Simulation summary

| compound | symmetry | case | method | result | experimental value |
|---|---|---|---|---|---|
| LaRu3B2 | P6/mmm | - | PBE | lattice constant a 5.600 Å; lattice constant c 3.030 Å | a = 5.605, c = 3.006 Å (diffraction) |
| LaCu2 | P6/mmm | (11-20) surface, 4.3 Å film | PBE+D4 | calculated band gap 0.00 eV | - |
| In2Ga2AlP5 | R3m | - | MACE-MPA-0 (machine-learned potential) | lowest optical phonon at the zone centre (negative if imaginary) 44.51 cm⁻¹ | - |
| corundum-type In2O3 | R-3c | (0001) surface, 4.9 Å film | PBE0@PBE | calculated smallest direct gap 3.273 eV | bulk In2O3 (Ia-3): band gap 2.7 eV |